[PET-OMat-S (machine-learned potential)] Cu2Ni2AsP (P4mm, no. 99) (remark: without LO-TO splitting): highest Γ-point phonon frequency = 343 cm^-1
[r2SCAN+SOC] Zr2P2O (C2/m, no. 12): DOS within ~0.2 eV of EF = 0.147 states/eV per atom
[vdW-DF3-opt1] Ru2Cu2Zn3Cd (Fmmm, no. 69), (001) plane strained biaxially by +2%: DOS within ~0.2 eV of EF = 0.489 states/eV per atom, total energy per atom referenced to zero strain = 7.268 meV per atom, average in-plane normal stress (+ tensile, − compressive) = 4.547 GPa
[SOGGA] MgHfSiO5 (Cc), at 4 GPa: calculated bandgap energy = 4.45 eV
[LDA] Pb2SiGe3 (P3m1): V/N = 27.0 Å³ per atom
[PBEsol] InGaN2 (P3m1, no. 156): V/N = 13.4 Å³ per atom
[r2SCAN] YAg2Si2 (I4/mmm, no. 139): V/N = 18.4 Å³ per atom
[BEEF-vdW] Zn3Cd2In2S8 (F222, no. 22), (001) plane strained biaxially by -3.6%: total energy per atom referenced to zero strain = 13.64 meV per atom, average in-plane normal stress (+ tensile, − compressive) = -2.504 GPa
[r2SCAN] CaMg3C8 (Immm, no. 71): ρ_calc = 2.078 g/cm3, mean nearest-neighbour distance = 1.586 Å, lattice parameter along the a axis = 5.550 Å, b = 6.003 Å, lattice constant c = 10.03 Å, mean nearest-neighbour (NN) distance of magnesium for a coordination number of 2 = 2.227 Å
[r2SCAN] Ti2Pd3 (C2/m): lattice parameter along the a axis = 8.784 Å, b = 3.744 Å, lattice constant c = 6.268 Å, ρ_calc = 9.042 g/cm3, mean nearest-neighbour distance = 2.666 Å, ∠(a, c) of the conventional cell = 132.3 °
[r2SCAN+D3(BJ)-ATM] BaTiP2O8 (P-3m1) (remark: doubtful): average electron effective mass = 1.28 m₀
[LDA] V2CrFe (C2, no. 5) (remark: doubtful: it includes the strain energy of another functional's geometry): mixing enthalpy with respect to Imma VCr and Imma VFe = -71.20 meV per atom
[r2SCAN] Ti (P6/mmm, no. 191), uniaxial [1-100] strain of -1.2%: V/N = 16.9 Å³ per atom [experimental value: unstrained Ti (P63/mmc): volume 17.66 Å³/atom (diffraction)]
[r2SCAN] Zn6S5O (Pm, no. 6): V/N = 18.1 Å³ per atom
[PBEsol] InGa2Al2P5 (Cm, no. 8): static εr = 12.1
[LDA] Pd7Ga (Fm-3m, no. 225), constrained to the Pd7Sn lattice: DOS within ~0.2 eV of EF = 1.462 states/eV per atom
[SCAN] half-Heusler TiIrAs (F-43m, no. 216): ΔHf = -1.08 eV/atom
[PBEsol] Rb2MgGeTe4 (I-42m, no. 121): lowest zone-center optical phonon frequency (negative if imaginary) = 44.03 cm^-1
[rSCAN] Pd5Sn (R32, no. 155): calculated bandgap energy = 0.00 eV
[HSE06] CdAc2O4 (I4/mmm, no. 139): calculated Eg (direct) = 4.085 eV
[evGW0@r2SCAN] Cd3Be3Se5Te (P3m1, no. 156): calculated Eg (direct) = 2.281 eV
[r2SCAN+rVV10] Sr3CuAg2As3 (R32, no. 155): V/N = 24.0 Å³ per atom
[r2SCAN+D3(BJ)] Zr3Ti3Te4 (Amm2, no. 38) (remark: without LO-TO splitting): highest Γ-point phonon frequency = 250 cm^-1
[r2SCAN] RbNaAuSb (Ama2, no. 40): ρ_calc = 5.435 g/cm3, mean nearest-neighbour distance = 3.023 Å, lattice parameter along the a axis = 6.619 Å, b = 7.601 Å, lattice constant c = 10.38 Å, ⟨dNN⟩ (Sb site, 2-fold coordination) = 2.657 Å
[r2SCAN+D3(BJ)] SnGe2S5Te (P1, no. 1): lowest zone-center optical phonon frequency (negative if imaginary) = 76.30 cm^-1
[r2SCAN] FeAl (Imma, no. 74), (001) plane strained biaxially by +2%: lowest zone-center optical phonon frequency (negative if imaginary) = 101.0 cm^-1
[LDA] LaGaSe2 (P21), +1% biaxial strain in the (001) plane: calculated Eg (direct) = 0.708 eV
[PET-OMat-S (machine-learned potential)] Ni2B (C2/m): ΔHf = -0.27 eV/atom [experimental value: Ni2B (tetragonal, I4/mcm): formation enthalpy -63.8 kJ/mol (298 K)]
[SevenNet-l3i5+D3(BJ) (machine-learned potential)] Rb2CaZnF6 (Fm-3m, no. 225): V/N = 16.0 Å³ per atom
[PBEsol] MgZnSe2 (R3m, no. 160): mean long-wavelength refractive index = 2.451
[r2SCAN] ZnInGaSeS2Te (P1, no. 1): ε∞ (isotropic average) = 6.548, mean long-wavelength refractive index = 2.559
[HSE06] CaNa2SiSTe3 (Cm), on the lattice of CaAg2SiSTe3: calculated Eg (direct) = 2.712 eV